When YTaO4 (C2/c) is measured, the band gap is 5.0 eV (transmittance). According to PBE0, M-YTaO4 (C2/c) has a calculated band gap of 6.5 eV.
At the TM level, cubic perovskite SrSiO3 shows a calculated band gap of 3.0 eV.
According to DD-RSH-CAM, Li2TiN2 (lithium titanium nitride) (P-3m1) has a calculated band gap of 2.2 eV.
As measured, NiAl (CsCl structure, Pm-3m) has a band gap of 0 eV (metallic, no gap). According to WC, NiAl intermetallic (Imma) has a calculated band gap of 0.0 eV.
At the optB86b-vdW level, HfAs2O6F2 (P-3m1) shows a calculated band gap of 3.9 eV.
At the r2SCAN meta-GGA level, TaCuAl intermetallic (P4/nmm) shows a calculated band gap of 0.0 eV.
According to DD-PBE0, Na2YBiTe2Se2 (P2/m) has a calculated band gap of 2.3 eV.
At the HSE06 hybrid DFT level, ordered Mg0.8Hg0.2S (R3m) shows a calculated band gap of 2.3 eV.
According to revTPSS, NaGeP (P63mc) has a calculated band gap of 0.7 eV.
At the HSE06 hybrid DFT level, AgZnSH (R-3m) (in the unit cell of NaZnSH) shows a calculated band gap of 2.9 eV.
When PbS0.5Se0.5 (alloy, Fm-3m) is measured, the band gap is 0.33 eV (300 K). At the HSE06 hybrid DFT level, ordered PbS0.5Se0.5 (I41/amd) shows a calculated band gap of 0.8 eV.
At the DD-r2SCANH level, orthorhombic KNbO3 (under biaxial strain of -1.6% in the (010) plane) shows a calculated band gap of 4.1 eV.
According to HSE06 hybrid DFT, Sc3Zn2Cd intermetallic (P4/mmm) (in the unit cell of Sc3Zn2In) has a calculated band gap of 0.0 eV.
According to r2SCAN meta-GGA, Co2N (cobalt nitride) (Pnnm) (+1.8% [001]/[100] shear strain) has a calculated band gap of 0.0 eV.
At the DFT (PBEsol) level, NH4At (Imm2) shows a calculated band gap of 3.0 eV.
At the r2SCAN meta-GGA level, Ba2Ag2AsBi (P-6m2) shows a calculated band gap of 0.0 eV.
According to HSE06 hybrid DFT, Na2PdS2 (Cmc21) has a calculated band gap of 2.0 eV.
When unstrained InSb (cubic, F-43m) is measured, the band gap is 0.18 eV (300 K). At the HSE06 hybrid DFT level, wurtzite InSb (ε_[0001] = -0.75%, uniaxial) shows a calculated band gap of 0.4 eV.
According to HISS+SOC, Cs2KH6N3 (Cm) has a calculated band gap of 4.0 eV.
At the r2SCAN meta-GGA level, InAl2N3 (indium aluminum nitride) (Imm2) shows a calculated band gap of 2.2 eV.
According to HSE06 hybrid DFT, Si3GeSn2 (P3m1) (under biaxial strain of -2.25% in the (0001) plane) has a calculated band gap of 0.7 eV.
Experiment gives In2O3 (Ia-3) a band gap of 2.8 eV (indirect). At the DD-r2SCANH level, In2O3 (R3m) shows a calculated band gap of 2.8 eV.
According to revTPSS, half-Heusler ZrRuTe (ε_[111] = +2.4%, uniaxial) has a calculated band gap of 1.1 eV.
According to GW (G0W0 from r2SCAN), ordered Rb0.5Li0.5Br (R-3m) has a calculated band gap of 6.7 eV.
According to HISS, Ti3Co2Ir3 intermetallic (P-62m) (ε_[0001] = -1.2%, uniaxial) has a calculated band gap of 0.0 eV.
At the HSE06 hybrid DFT level, Ba2MgCd3Ge4 (barium magnesium cadmium germanide) (C222) (under biaxial strain of -1% in the (001) plane) shows a calculated band gap of 0.0 eV.
According to HSE06 hybrid DFT, CuHg2InTeS3 (P1) has a calculated band gap of 0.7 eV.
According to HSE06 hybrid DFT, Ga2Sc2AlN5 (gallium scandium aluminum nitride) (R3m) has a calculated band gap of 1.9 eV.
At the rev-vdW-DF2 level, Li2Ag2TiS4 (I-42m) shows a calculated band gap of 1.5 eV.
At the HSEsol level, PtNi5 intermetallic (P-6m2) (+1.5% (0001) biaxial strain, out-of-plane dimension fixed) shows a calculated band gap of 0.0 eV.
According to HSE06 hybrid DFT, TiRu2Ge (titanium ruthenium germanide) (Fm-3m) (+3.6% [110]/[001] shear strain) (remark: doubtful) has a calculated band gap of 0.5 eV.
At the DFT (PBEsol) level, Mg2CdZn2Se5 (I-4m2) shows a calculated band gap of 1.5 eV.